| compound | space group | lab value | functional | result |
|---|---|---|---|---|
| orthorhombic Hf2TiO3N2 | Cmc21 | - | HSE06 | calculated least direct gap 3.65 eV |
| SrSbO3 | P21/c | - | HSE06 | calculated least direct gap 2.87 eV |
| 2H-MoTe2 | P63/mmc | smallest direct gap 1.03 eV (room-temperature photoluminescence), band gap 0.94 eV (room-temperature photoluminescence), density 7.7 g/cm³ | r2SCANh | calculated least direct gap 1.49 eV; calculated band gap with spin-orbit coupling 1.35 eV; density 7.27 g/cm³ |
| cubic SrZn4Te5 | P213 | - | HSE06 | calculated least direct gap 2.20 eV |
| Tl3TeO3F3 | R3m | - | HSE06 | calculated least direct gap 4.15 eV; calculated band gap with spin-orbit coupling 3.97 eV |
| VS | P21/m | VS (phase not stated): density 4.89 g/cm³ | r2SCANh | calculated least direct gap 2.01 eV; density 4.21 g/cm³; energy above competing phases 94 meV/atom |
| trigonal Th2(CN2)N2 | P-3m1 | - | HSE06 | calculated least direct gap 3.11 eV; density 7.76 g/cm³; energy above competing phases -175 meV/atom |
| monoclinic CuNbO4 | P2/c | - | HSE06 | calculated least direct gap 2.19 eV |
| Cs2Pd3Se4 | Fmmm | - | HSE06 | calculated least direct gap 2.14 eV; calculated band gap with spin-orbit coupling 1.83 eV |
| tetragonal Ag2BeO4 | P4/nmm | - | HSE06 | calculated least direct gap 2.22 eV; calculated band gap with spin-orbit coupling 2.11 eV |
| NaAlO2 | Pna21 | - | HSE06 | calculated least direct gap 5.74 eV |
| monoclinic AgCuSiS3 | Cc | - | HSE06 | calculated least direct gap 2.29 eV; calculated band gap with spin-orbit coupling 2.28 eV; density 4.18 g/cm³; energy above competing phases 16 meV/atom |